Calculated properties

| Crystal | Space group | Case | expt. | Theory | Result |
|---|---|---|---|---|---|
| cobalt titanium telluride (CoTi2Te5) | Cmcm | - | - | r2SCAN+rVV10 | net magnetic moment 0.00 μB per atom |
| CsCl-type FeCo | - | - | - | r2SCAN with spin-orbit coupling in second variation | orbital moment of the most magnetic atom in r2SCAN 0.045 μB |
| Sc2Zr2Ta7C9 | P-1 | (113) surface | - | DFT (r2SCAN) | surface energy 1.85 J/m² |
| Mn2O3 | Pbca | - | Mn2O3 (ζ, perovskite, P-1): band gap = 0.45 eV (direct) | hybrid DFT (HSE06) | theoretical band gap 2.25 eV |
| Ti-Pd-Cu compound TiPd4Cu3 | Im-3m | - | - | DFT (r2SCAN) | formation energy -0.30 eV per atom |
| lanthanum silver ruthenium oxide (LaAgRuO4) | P2_1/c | - | - | DFT (r2SCAN) | net magnetic moment 0.00 μB per atom |
| TiMoFeRu3GaGe | P4/nmm | - | - | DFT (r2SCAN) | density 9.86 g/cm³; energy above competing phases 143 meV/atom; cohesive energy 5.42 eV/atom; states at Fermi level 0.23 per eV per atom |
| MnOs2O6 | P42/mnm | - | - | hybrid DFT (HSE06) | volume 10.6 Å³ per atom |
| GeTc2O6 | C2/m | - | - | hybrid DFT (HSE06) | theoretical band gap 2.90 eV |
| Li-Zn-In-Bi compound LiZnIn3Bi4 | P3m1 | (01-11)-oriented surface | - | r2SCAN+rVV10 | surface energy 0.37 J/m² |
| manganese tungsten oxide (Mn3WO6) | Pc | - | Mn3WO6 (Ni3TeO6-type, R3): ordered moment = 4.4 μB (for Mn, 5 K, neutron powder diffraction) | r2SCAN+U | largest atomic moment 4.16 μB; magnetisation 0.00 T; lead of parallel spins over the best other order -26 meV per magnetic atom |
| Mn-Rh-Pt compound Mn4Rh3Pt | P4/mmm | (101)-oriented surface | - | DFT (r2SCAN) | surface energy 2.17 J/m² |
| copper gallium oxide (Cu2Ga2O5) | P4/mmm | - | - | DFT (r2SCAN) | density 4.88 g/cm³; energy above competing phases 198 meV/atom; cohesive energy 4.38 eV/atom |
| CaHf(BH4)6 | Fm-3 | - | - | r2SCANh | formation energy -0.27 eV per atom |
| VSe2O6 | P4cc | - | - | r2SCAN+U+rVV10 | shear modulus 32 GPa; Young's modulus 79 GPa |
| (11-20) Hf2Nb2Mn6GaAl surface | P-3m1 | - | - | DFT (r2SCAN) | surface energy 2.08 J/m² |
| palladium osmium sulfide (PdOsS3) | P2/m | - | - | PET-MAD, harmonic, on a structure that the potential relaxed and DFT didn't | lowest optical phonon at Γ (negative if imaginary) by a learned potential -6 cm⁻¹; highest phonon at Γ without the LO shift by a learned potential 493 cm⁻¹; lowest phonon among the waves that double the cell (negative if imaginary) by a learned potential -22 cm⁻¹; most imaginary phonon (negative, or 0 if there is none) by a learned potential -22 cm⁻¹; top of the phonon spectrum by a learned potential 493 cm⁻¹ |
| Na2GaBO4 | P-1 | - | - | DFT (r2SCAN) | density 3.83 g/cm³; cohesive energy 5.00 eV/atom |
| Y-Ni-Bi compound YNiBi | P4/nmm | - | - | DFT (r2SCAN) | shear modulus 30 GPa; Young's modulus 79 GPa |
| Mn-Fe compound MnFe6 | P-6m2 | (11-20)-oriented surface | - | DFT (r2SCAN) | surface energy 2.01 J/m² |
| calcium titanium fluoride (Ca2TiF6) | P-1 | - | - | DFT (r2SCAN) | formation energy -3.87 eV per atom |
| B1 barium telluride | - | - | density = 5.13 g/cm³ (298 K), cohesive energy = 707 kJ/mol (heats of formation) | DFT (r2SCAN) | density 4.99 g/cm³; cohesive energy 4.27 eV/atom |
| cobalt beryllium silicide (CoBe2Si) | Fm-3m | - | - | DFT (r2SCAN) | volume 9.1 Å³ per atom |
| RuV2O6 | P21 | - | - | r2SCAN+U | volume 10.1 Å³ per atom |